DFT results

crystal  symmetry  theory  mean atomic volume [Å³/atom]  experiment
YGeAs  P3m1  r2SCAN  25.0  -
Ba2Ca3Bi3O12  P-62m  r2SCAN  15.2  -
Rb3Tl2Gd3O8  R3m  PBE  18.3  -
KTiVO₅  Pmn2₁  r²SCAN+rVV10  13.9  -
Ba3WO3(BO3)2  R3m  r2SCAN  13.7  -
NiSnS  P2₁3  PBE  17.3  -
half-Heusler MgPdSb  F-43m  r²SCAN+rVV10  20.6  -
KNaO  C2/m  r2SCAN  17.8  -
MnCoRhGa  F4̄3m  r2SCAN  12.8  -
indium manganite  P6₃/mmc  PBE  11.9  -
BaGe₂P₂  P4₂mc  PBE  25.5  volume 24.66 Å³/atom (diffraction)
Rh₅Sn₃  P6₃/mcm  PBE  18.0  -
FeMoO₅  P1̄  r²SCAN+U  13.3  -
SrCrC₃I₄  C2/m  r²SCAN+rVV10  28.1  -
RbZn₄AsP₂  P4/mmm  r²SCAN+rVV10  20.9  -
iron oxyfluoride  Pmn2₁  HSE06  11.1  -
NaFeO2  I-42d  PBE  13.7  NaFeO2 (Pna21): volume 13.60 Å³/atom (diffraction)
RbInSn₂  P2₁2₁2₁  r2SCAN  33.5  -
CsBaBr₂Cl  Pnma  PBE  41.0  -
NaCuCo₂O₄  P3̄m1  r²SCANh  9.5  -
MgAl₂Te₄  I4̄  HSEsol  31.8  -
Hf₂IrAl₃  P6₃/mmc  r2SCAN  16.6  -
copper disulfide  C2  r²SCAN+rVV10  17.9  CuS2 (P21): volume 15.46 Å³/atom (293 K, diffraction)
TiNbV₄  F4̄3m  PBE  15.1  -